DFT-PBEsol run on Nb7Ni in Im-3m, #229 finished: mean atomic volume = 16.6 Å3/atom
r²SCAN+D4 run on C16H6Cl2N4 in P2_1/c, #14, under an applied pressure of 6 GPa finished: mean atomic volume = 9.0 Å3/atom [expt.: C16H6Cl2N4 (P21/c) at ambient pressure: volume 11.69 Å³/atom (296 K, diffraction)]
SevenNet-l3i5 (machine-learned potential) run on Zr6NiIn2 in P-62m, #189 finished: mean atomic volume = 21.8 Å3/atom
PBEsol+D3 run on wurtzite AlAs in P6_3mc, #186, uniaxial [0001] strain of +2% finished: mean atomic volume = 23.2 Å3/atom [expt.: unstrained AlAs (F-43m): volume 22.67 Å³/atom (diffraction)]
MACE-MPA-0 (machine-learned potential) run on Ta3Nb4Co6 in R-3m, -1.5% biaxial strain in the (0001) plane finished: mean atomic volume = 14.2 Å3/atom
DFT-PBEsol run on Fe8Zn in I4/mmm, #139 finished: mean atomic volume = 11.3 Å3/atom
PET-OMAD-S (machine-learned potential) run on In3GaAs3Sb in P4/mmm, #123 finished: mean atomic volume = 23.1 Å3/atom
DFT (r2SCAN) run on Y2C3 in I-43d, #220 finished: mean atomic volume = 14.0 Å3/atom
DFT-PBEsol run on Ba2IrNiO6 in Fm-3m, #225 finished: mean atomic volume = 12.7 Å3/atom
DFT-PBEsol run on Sr2MgTe3 in P-3m1, #164, P3m1 ordering, 17% unlike pairs finished: mean atomic volume = 32.5 Å3/atom
SevenNet-l3i5 (machine-learned potential) run on Sc5PSe4 in I4/m, #87, under an applied pressure of 8 GPa finished: mean atomic volume = 18.8 Å3/atom
rVV10 run on C18H18Cl2N2O2 in P-1, -2% biaxial strain in the (010) plane finished: mean atomic volume = 9.6 Å3/atom [expt.: unstrained C18H18Cl2N2O2 (P-1): volume 10.47 Å³/atom (295 K, diffraction)]
rSCAN run on ZrGe2 in P6/mmm finished: mean atomic volume = 18.9 Å3/atom [expt.: ZrGe2 (Cmcm): volume 17.78 Å³/atom (diffraction)]
PET-OMat-S (machine-learned potential) run on C14 TiCr2 finished: mean atomic volume = 13.4 Å3/atom [expt.: volume 14.05 Å³/atom (diffraction)]
HSE06+D3 run on C6Al2Cl10N2S4 in P-1, #2 finished: mean atomic volume = 23.1 Å3/atom [expt.: volume 22.63 Å³/atom (293 K, diffraction)]
rev-vdW-DF2 run on OCl2 in I4_1/amd, #141, under an applied pressure of 2 GPa finished: mean atomic volume = 18.6 Å3/atom
MS1 run on Ni2CuSn in Fm-3m, #225 finished: mean atomic volume = 12.8 Å3/atom [expt.: volume 13.05 Å³/atom (diffraction)]
rVV10 run on C4H12Cl2PtS2 in P2_1/c, #14, under an applied pressure of 1.5 GPa finished: mean atomic volume = 10.5 Å3/atom
DFT (r2SCAN) run on O3-NaRhO2 in R-3m finished: mean atomic volume = 10.7 Å3/atom [expt.: volume 10.75 Å³/atom (diffraction)]
DFT-PBEsol run on L10 CoPt, ε_biax = +3% in the (001) plane finished: mean atomic volume = 13.2 Å3/atom [expt.: unstrained CoPt (P4/mmm): volume 13.34 Å³/atom (diffraction)]
DFT-PBEsol run on Pb7SnSe8 in Fm-3m, #225, ε_biax = +0.5% in the (001) plane finished: mean atomic volume = 28.4 Å3/atom
DFT (r2SCAN) run on VRh2Ga in I4/mmm finished: mean atomic volume = 13.6 Å3/atom
DFT (r2SCAN) run on KV2S2O in P4/mmm finished: mean atomic volume = 18.1 Å3/atom
DFT-PBEsol run on RuCo2Ni2Si10 in R3m, #160, ε_biax = -2.4% in the (0001) plane finished: mean atomic volume = 12.7 Å3/atom